Simulation summary

According to PBE+U, MnGeP<sub>2</sub> chalcopyrite has a unit-cell edge length a of 5.713 Å and a lattice parameter c of 10.760 Å.

At the DFT-r2SCAN level, alpha-ZrSi in Pnma shows a unit-cell edge length a of 7.010 Å, a lattice parameter b of 3.788 Å and a lattice parameter c of 5.314 Å. Measurements on it find a = 6.993, b = 3.784, c = 5.3 Å (powder, Debye-Scherrer XRD, on the paper's own axes).

At the vdW-DF3-opt2 level, Na3As-type Na<sub>3</sub>Sb shows a unit-cell edge length a of 5.314 Å and a lattice parameter c of 9.442 Å. When it is measured, a = 5.355, c = 9.496 Å (Na3As type).

According to DFT-r2SCAN, rock-salt EuSe has a unit-cell edge length a of 6.092 Å. In the lab, it shows a = 6.17 Å (rock-salt).

At the r²SCAN+D3 level, ZnNd<sub>2</sub>BaO<sub>5</sub> in I4/mcm shows a unit-cell edge length a of 6.747 Å and a lattice parameter c of 11.520 Å. Experimentally, it has a = 6.763, c = 11.542 Å (300 K, neutron and synchrotron X-ray powder diffraction).

According to revTPSS, WNiO<sub>4</sub> in P2/c has a unit-cell edge length a of 4.579 Å, a lattice parameter b of 5.657 Å, a lattice parameter c of 4.906 Å and a β of 89.78 degrees. Measurements on it find a = 4.599, c = 4.907 Å (monoclinic wolframite, diffraction, on the paper's own axes).

According to revPBE, gamma-Si<sub>3</sub>N<sub>4</sub> in Fd-3m has a unit-cell edge length a of 7.819 Å. As measured, it has a = 7.734 Å (γ (cubic spinel), synchrotron radiation).

At the vdW-DF2 level, CuHgSe<sub>2</sub>O<sub>6</sub> in P2<sub>1</sub>/c shows a unit-cell edge length a of 7.888 Å, a lattice parameter b of 10.819 Å, a lattice parameter c of 7.672 Å and a β of 94.25 degrees.

According to DFT (LDA), zircon-type YAsO<sub>4</sub> has a unit-cell edge length a of 6.977 Å and a lattice parameter c of 6.230 Å. Experimentally, it has a = 7.039, c = 6.272 Å (chernovite, single crystal).

According to PBE0, MnP-type NiSi in Pnma has a unit-cell edge length a of 5.094 Å, a lattice parameter b of 3.353 Å and a lattice parameter c of 5.506 Å. In the lab, it shows a = 5.15, b = 3.35, c = 5.6 Å (powder, X-ray diffraction, on the paper's own axes).

According to LAK, Li2B4O7 in I41cd has a unit-cell edge length a of 9.461 Å and a lattice parameter c of 10.482 Å. Experimentally, Li2B4O7 (I41cd) has a = 9.477 Å.

According to DFT-r2SCAN, TaCl5 in C2/m has a unit-cell edge length a of 19.001 Å, a lattice parameter b of 18.079 Å, a lattice parameter c of 6.048 Å and a β of 90.62 degrees.

According to PBE0, huntite-type YAl<sub>3</sub>B<sub>4</sub>O<sub>12</sub> has a unit-cell edge length a of 9.270 Å and a lattice parameter c of 7.235 Å. When it is measured, a = 9.293, c = 7.245 Å (single crystal).

According to RPBE, Ni in Fm-3m has a unit-cell edge length a of 3.553 Å. Measurements on it find a = 3.52 Å (fcc, 298 K).

At the r²SCAN-L level, AlBr<sub>3</sub> in P2<sub>1</sub>/c shows a unit-cell edge length a of 7.541 Å, a lattice parameter b of 7.097 Å, a lattice parameter c of 10.331 Å and a β of 96.96 degrees.

According to revPBE, sphene (TiCaSiO<sub>5</sub>) in C2/c has a unit-cell edge length a of 6.734 Å, a lattice parameter b of 8.808 Å, a lattice parameter c of 7.179 Å and a β of 114.24 degrees.

At the OFR2 level, AlCaSiN<sub>3</sub> in Cc shows a unit-cell edge length a of 9.861 Å, a lattice parameter b of 5.654 Å, a lattice parameter c of 5.040 Å and a β of 90.14 degrees.

According to PBE0, monoclinic Cu<sub>2</sub>GeS<sub>3</sub> in Cc has a unit-cell edge length a of 6.456 Å, a lattice parameter b of 11.320 Å, a lattice parameter c of 6.442 Å and a β of 108.49 degrees. In experiments on Cu2GeS3 (Cc), a = 5.3 Å (on the paper's own axes).

At the AM05 level, TmPO4 in I41/amd shows a unit-cell edge length a of 6.824 Å and a lattice parameter c of 5.933 Å. When TmPO4 (I41/amd) is measured, a = 6.822, c = 5.98 Å (zircon, powder XRD).

At the DFT-PBEsol level, Pd<sub>3</sub>P<sub>2</sub>S<sub>8</sub> in P-3m1 shows a unit-cell edge length a of 6.942 Å and a lattice parameter c of 7.259 Å. Measurements on Pd3P2S8 (P-3m1) find a = 6.836, c = 7.239 Å (diffraction).

According to r²SCAN+rVV10, kagome Sn<sub>2</sub>Fe<sub>3</sub> has a unit-cell edge length a of 5.315 Å and a lattice parameter c of 19.768 Å. Experiment gives Sn2Fe3 (R-3m) a = 5.344, c = 19.845 Å (rhombohedral).

At the PBE0 level, Ba5(BO3)3F in Pnma shows a unit-cell edge length a of 7.668 Å, a lattice parameter b of 14.902 Å and a lattice parameter c of 10.281 Å. As measured, it has a = 7.608, b = 14.83, c = 10.287 Å (293 K, diffraction, on the paper's own axes).

According to HSEsol, tetragonal CuKF<sub>3</sub> in I4/mcm has a unit-cell edge length a of 5.827 Å and a lattice parameter c of 7.744 Å. Measurements on it find a = 5.828, c = 7.822 Å (tetragonal distorted perovskite, 78 K).

According to r²SCAN+D4, B20 FeGe in P2<sub>1</sub>3 has a unit-cell edge length a of 4.663 Å. When FeGe (P213) is measured, a = 4.689 Å (diffraction).